MnAu2Al (Fm-3m) by DFT-PBEsol (remark: without LO-TO splitting) -> top zone-centre optical mode 220 1/cm
C (R-3m), -1% biaxial strain in the (0001) plane by rev-vdW-DF2 (remark: without LO-TO splitting) -> top zone-centre optical mode 1637 1/cm; vs lab value: unstrained C (diamond, Fd-3m): highest zone-centre phonon 1332 cm⁻¹ (single crystal, T2g, Raman)
ordered Mg2Sn0.5Si0.5O4 (P3m1) by DFT-PBEsol (remark: without LO-TO splitting) -> top zone-centre optical mode 892 1/cm
LiCaP (P-62m) by DFT-PBEsol (remark: without LO-TO splitting) -> top zone-centre optical mode 398 1/cm
corundum-type In2O3 (R-3c) by PET-MAD-S 1.6 (machine-learned potential) (remark: without LO-TO splitting) -> top zone-centre optical mode 611 1/cm; vs lab value: highest zone-centre phonon 590 cm⁻¹ (the highest Raman-active mode, of Eg symmetry, at room temperature, by Raman scattering, on a powder)
Pd5CoGe3 (Amm2) by PET-OMat-S (machine-learned potential) (remark: without LO-TO splitting) -> top zone-centre optical mode 260 1/cm
In5AlP6 (P-4m2) by GFN1-xTB (tight binding) (remark: without LO-TO splitting) -> top zone-centre optical mode 365 1/cm
rock-salt YAs (Fm-3m), at 1.5 GPa by DFT (r2SCAN) (remark: without LO-TO splitting) -> top zone-centre optical mode 183 1/cm